Si (P-3m1): theory against experiment

Volume
- calculated, DFT (r2SCAN): 21.53 Å³/atom
- lab: 23.58 Å³/atom (diffraction)